Computed values

formula; symmetry; case; theory; remark; result; measured
Cu3Au-type MnNi₃; -; ε_biax = +1% in the (111) plane; GGA-PBE; -; net magnetization 1.2 μB per atom; unstrained MnNi3 (Pm-3m): saturation moment per atom = 1.015 μB (ordered, annealed 3 weeks at 470 C, extrapolated to infinite field and 0 K, specific magnetization)
SnGeS2; P4/mmm; -; GGA-PBEsol; -; volume per atom 21 Å^3/atom; -
SiGe; R-3m; -; GGA-PBEsol; -; calculated VBM–CBM gap 0.3 eV; Si0.5Ge0.5 (alloy, amorphous): optical gap = 1.45 eV (film, hydrogenated a-Si,Ge:H, about 50 at.% Ge, glow discharge, Tauc plot)
orthorhombic Au₃In; Pmmn; -; GGA-PBEsol; -; average DOS within approximately ±0.2 eV of the Fermi level 0.308 states/eV per atom; -
Heusler Co₂MnSi; Fm-3m; -; PET-OMat-S (machine-learned potential); -; formation energy -0.4 eV per atom; formation enthalpy = -169 kJ/mol (at 298 K, by direct synthesis calorimetry)
HfPtSSe3; -; sheet, +2% biaxial strain in its plane; GGA-PBE; doubtful; ionization energy 5.5 eV; -
orthorhombic In₂AlN₂Sb; Imm2; -; PBE+D3; -; average DOS within approximately ±0.2 eV of the Fermi level 0.241 states/eV per atom; -
TaNb5C2N4; C2/m; +1.6% biaxial strain in the (010) plane; r²SCAN; -; "length of lattice vector a 16.63 Å; b lattice parameter 3.089 Å; cell parameter along the c axis 5.524 Å; D_calc 9.002 g/cm3; average nearest-neighbor distance 2.199 Å; minimum first-shell distance around C 2.179 Å"; -
hexagonal Zn₃TlPAs₂; P-6m2; ε_biax = -1% in the (0001) plane; r²SCAN; -; volume per atom 21 Å^3/atom; -
Li₆MgCl₈ Suzuki phase; -; -; MACE-MPA-0 (machine-learned potential); -; volume per atom 19 Å^3/atom; -
orthorhombic IrFe₃; Cmmm; under 4 GPa; GGA-PBEsol; -; "average DOS within approximately ±0.2 eV of the Fermi level 1.073 states/eV per atom; average vF 3.074 10⁵ m/s; spin polarisation in the vicinity of the Fermi level -8.29 %; largest atomic spin magnetic moment 2.538 μB"; -
tetragonal PbTiO₂Se; P4/mmm; cell parameters taken from PbTiO₂S; GGA-PBE; -; bulk modulus K 141 GPa; -
orthorhombic PdNi₅GeSi₅; Pmm2; -; WC; -; calculated VBM–CBM gap 0.0 eV; -
tetragonal Hf₂AuCuSi₄; P-4m2; -; PET-MAD-S 1.6 (machine-learned potential); -; bulk modulus K 129 GPa; -
orthorhombic ordered W₀.₅Mo₀.₅N; Imm2; +1.6% (010) biaxial strain, out-of-plane dimension fixed; r²SCAN; -; "average nearest-neighbor distance 2.176 Å; minimum first-shell distance around Mo 2.178 Å; longest Mo–neighbour distance in the first coordination sphere 2.243 Å"; -
trigonal FeBN₂; P-3m1; under 4 GPa; LDA; -; volume per atom 9 Å^3/atom; -